DFT results

According to PBE+D3(BJ), an ultrathin sheet of orthorhombic arsenic (5-layer-thick film) has a N(E) within ~0.2 eV of EF of 0.076 states/eV per atom.
According to DFT-PBE, an ultrathin sheet of Pd1 Pt1 S2 Se1 Te1 (remark: doubtful) has a VBM depth below vacuum of 4.94 eV.
According to PBE+D3(BJ), an ultrathin sheet of gallium(II) sulfide [P-6m2] (1-layer) has a mean nearest-neighbour (NN) spacing of 2.357 angstrom, a thickness t measured between outermost atomic centres of 4.671 angstrom and a cell length a of 3.606 angstrom.
At the DFT-PBE level, the (100) surface of AgCuIn4 [I422] (13.7 Å film) shows a N(E) within ~0.2 eV of EF of 0.453 states/eV per atom.
At the PET-OMat-S (machine-learned potential) level, TaMoN₂ (tantalum molybdenum nitride) [P-3m1] shows a Hill shear modulus of 205.5 GPa, an E_Hill of 513.2 GPa, an elastic stiffness constant C11 of 523.6 GPa, an elastic stiffness constant C12 of 212.7 GPa, an elastic stiffness constant C13 of 226.5 GPa and an elastic stiffness constant C33 of 724.6 GPa.
At the vdW-DF-cx level, the (110) surface plane of rock salt tantalum carbide [Fm-3m] (thickness t = 6.3 Å) shows a theoretical band gap of 0.00 eV.
At the r²SCAN+rVV10 level, In_Sn in ilmenite magnesium metastannate (site fraction 1/8) (remark: doubtful: it includes the strain energy of another functional's geometry) shows a substitution energy E_sub of 2.82 eV.
According to DFT-PBE, C2 Hf3 N2 Ti1 [P4mm] has a cell length a of 3.218 angstrom, a c lattice constant of 9.056 angstrom, a density of 11.25 g/cm³, a mean nearest-neighbour (NN) spacing of 2.200 angstrom and a shortest nearest-neighbor distance of 2.105 angstrom.
At the DFT (r2SCAN) level, Ti₃InO₆ (titanium indium oxide) [R3] shows a N(E) within ~0.4 eV of EF of 0.491 states/eV per atom, a near-EF spin polarization of 94.21 % and a largest local magnetic moment (spin contribution) of 0.758 μB.
At the PBE+D3(BJ) level, Mo_W⁰ in WMoS₄ (tungsten molybdenum sulfide) [P-3m1] (48-atom host supercell, chemical potentials taken from the elemental phases) shows a defect formation enthalpy ΔHf of -0.20 eV.
At the DFT-PBEsol level, the (10-10) surface plane of indium bismuthide [P6₃/mmc] (thickness t = 3.6 Å) shows a theoretical band gap of 0.00 eV.
At the DFT-PBEsol level, Al3 B1 In5 N12 Sc3 [P31m] shows a θD from the mean sound velocity of 492.6 K.
At the mBJ level, V_S⁰ in Mg1 Pb2 S1 Se2 [P-3m1] (24-atom supercell) shows a theoretical width of the largest electronic gap close to EF of 0.957 eV and a theoretical occupied-unoccupied gap of 0.957 eV.
According to DFT-PBE, the (100) surface plane of Sc₄AlN₅ (scandium aluminum nitride) [C2/m] (thickness t = 18.2 Å) has a mean nearest-neighbour (NN) spacing of 2.116 angstrom, a film thickness (nucleus to nucleus) of 16.82 angstrom and a shortest nearest-neighbor distance of 1.883 angstrom.
According to GFN1-xTB (tight binding), P_Se (site 2 of 4) in Nb1 S4 Se4 W3 [P3m1] (8.33% P-doped) has a N(E) within ~0.4 eV of EF of 0.353 states/eV per atom.
According to DFT-PBE, the (100) surface plane of Co₂ZrSi₂ (cobalt zirconium silicide) [I4/mmm] (thickness t = 5.6 Å) has an E_vac − EF of 4.19 eV.
At the DFT-PBEsol level, the (11-20) surface plane of WC-type molybdenum phosphide (thickness t = 4.8 Å) shows a γ_surf of 2.55 J/m².
According to DFT-PBEsol, bismuth orthosilicate [I-43d] has a theoretical width of the largest electronic gap close to EF of 3.971 eV and a theoretical occupied-unoccupied gap of 3.971 eV. Experiment gives it an optical gap of 4.35 eV (single crystal, transmission cut-off wavelength).
According to revPBE, an ultrathin sheet of germanium selenide has a hole effective mass (harmonic mean over directions) of 0.207 m_0.
According to DFT-PBE, a (10-10) film of BP (about 8 Å thick) has a VBM depth below vacuum of 5.18 eV.
According to PET-OMat-S (machine-learned potential), PbSi4Ge5 [I-4m2] has a cell volume per atom of 23.9 Å³ per atom.
At the PBEsol+D3 level, the (11-20) surface of InAlO3 [R3c] (10.3 Å film) shows a CBM depth below vacuum of 4.80 eV.
At the DFT-PBE level, Cd2SiGeO6 [R-3] shows a theoretical band gap of 1.91 eV.
According to DFT-PBEsol, the (10-10) surface plane of NaLaTe₂ (sodium lanthanum telluride) [R-3m] (thickness t = 6.6 Å) has a theoretical band gap of 1.25 eV.
According to revPBE, Sr₂ZrTiO₆ (strontium zirconium titanium oxide) [P4/mmm] has an E_form of -3.17 eV atom⁻¹.
At the WC level, the (010) surface of FeB4 [Pnnm] (10.5 Å film) (remark: doubtful: it includes the strain energy of another functional's geometry) shows a γ_surf of 3.74 J/m².
At the DFT-PBE level, V_Ta⁰ in M'-yttrium tantalate [P2/c] (24-atom supercell) shows a total spin magnetic moment of the cell of 5 μB.
According to GFN1-xTB (tight binding), Ge1 Si10 Sn1 [Cm] has a longitudinal sound velocity vl (polycrystalline) of 6.948 km s⁻¹, a S-wave velocity of the polycrystalline material of 3.847 km s⁻¹ and a θD from the mean sound velocity of 449.8 K.
According to DFT-PBE, the (100) surface plane of WMo intermetallic [Cmmm] (thickness t = 9.5 Å) has a γ_surf of 3.63 J/m².
At the DFT (r2SCAN) level, the (110) surface plane of vacancy-ordered double perovskite cesium hexachlorostannate (thickness t = 11.0 Å) shows a γ_surf of 0.12 J/m².
At the PET-MAD-S 1.6 (machine-learned potential) level, the (11-20) surface plane of AgIn intermetallic [P3m1] (thickness t = 8.2 Å) shows a γ_surf of 0.51 J/m².
At the DFT (LDA) level, SnBiSbTe4 [R3m] (remark: doubtful: the gap is so narrow that the bands may be crossed or inverted) shows a theoretical band gap of 0.11 eV.